Simulation summary

* scheelite calcium tungsten oxide: HSE06 E_f -2.67 eV/atom [lab value: formation enthalpy -1624 kJ/mol (298 K)]
* MgZnSe2 [No. 26]: r2SCAN+D3(BJ)+SOC (remark: doubtful: it includes the strain energy of another functional's geometry) E_f -1.12 eV/atom
* NiI3 [R-3], sheet, 1 layer: r2SCAN+rVV10 E_f -0.40 eV/atom
* Mg2Nb2O7 [No. 12]: vdW-DF-C09 (remark: doubtful: it includes the strain energy of another functional's geometry) E_f -2.87 eV/atom
* RhCo [No. 123]: BEEF-vdW E_f 0.07 eV/atom
* CdZnPb2As4 [No. 82]: r2SCAN E_f -0.10 eV/atom
* In4Ga4As5Sb3 [No. 38]: r2SCAN E_f -0.31 eV/atom
* Hf2Te3 [No. 11]: LDA (remark: doubtful: it includes the strain energy of another functional's geometry) E_f -0.77 eV/atom
* NiCu3 [No. 59]: HSE06 (remark: doubtful: it includes the strain energy of another functional's geometry) E_f 0.08 eV/atom
* Sc4HfN4 [I4/m]: PET-OMat-S (machine-learned potential) E_f -1.75 eV/atom
* SnGe4S3Te2 [No. 160]: PET-OMAD-S (machine-learned potential) E_f -0.21 eV/atom
* Ba2Cu3O5 [Cmmm]: LDA (remark: doubtful: it includes the strain energy of another functional's geometry) E_f -1.73 eV/atom
* Ta2Te3 [No. 11]: SOGGA (remark: doubtful: it includes the strain energy of another functional's geometry) E_f -0.30 eV/atom
* LiBa2Sr2B3N6 [Fmmm]: PBEsol E_f -1.13 eV/atom
* BaNiSi [No. 129]: r2SCAN-L (remark: doubtful: it includes the strain energy of another functional's geometry) E_f -0.50 eV/atom
* Rb2HOCl [No. 11]: r2SCAN+rVV10 (remark: doubtful: it includes the strain energy of another functional's geometry) E_f -1.77 eV/atom
* Y4PoTe3 [No. 221]: r2SCAN+SOC E_f -1.39 eV/atom
* Au3Sn2Sb2 [No. 12]: HSE06 (remark: doubtful: it includes the strain energy of another functional's geometry) E_f -0.07 eV/atom
* Bi3SbSe4Cl4 [Cm]: LDA E_f -0.65 eV/atom
* Lu4C3 [No. 220]: PBEsol E_f -0.39 eV/atom
* Mg4In4Sn [No. 139]: MACE-MPA-0 (machine-learned potential) E_f -0.07 eV/atom
* Cd5S2Se3 [No. 5]: r2SCAN E_f -0.79 eV/atom
* Hf2ZrNi4Si4 [No. 71]: vdW-DF-cx (remark: doubtful: it includes the strain energy of another functional's geometry) E_f -0.92 eV/atom
* SrCuZn3 [No. 63]: PET-OMat-S (machine-learned potential) E_f -0.19 eV/atom
* BaCa3Sr2Fe2O12 [No. 81]: PBEsol E_f -2.11 eV/atom
* CsPbI3 [Cmcm]: r2SCAN E_f -1.34 eV/atom [lab value: CsPbI3 (Pnma): formation enthalpy -538.9 kJ/mol (solution calorimetry in DMSO)]
* ScAuAg [No. 107]: r2SCAN E_f -0.63 eV/atom
* Zr2Si2TeSe [No. 99]: OFR2 (remark: doubtful: it includes the strain energy of another functional's geometry) E_f -1.01 eV/atom
* CoTeI [No. 11], ultrathin sheet, 1 monolayer: SevenNet-0 (machine-learned potential) (remark: doubtful: it includes the strain energy of another functional's geometry) E_f -0.19 eV/atom
* Zr2Ag2InSn3 [No. 69]: MS-PBEl (remark: doubtful: it includes the strain energy of another functional's geometry) E_f -0.33 eV/atom
* tetragonal cesium perrhenate [No. 141]: PBEsol E_f -1.86 eV/atom [lab value: CsReO4 (Pnma): formation enthalpy -1076 kJ/mol (298 K)]
* V4GaGeC2 [P-6m2]: r2SCAN+D3(BJ) E_f -0.60 eV/atom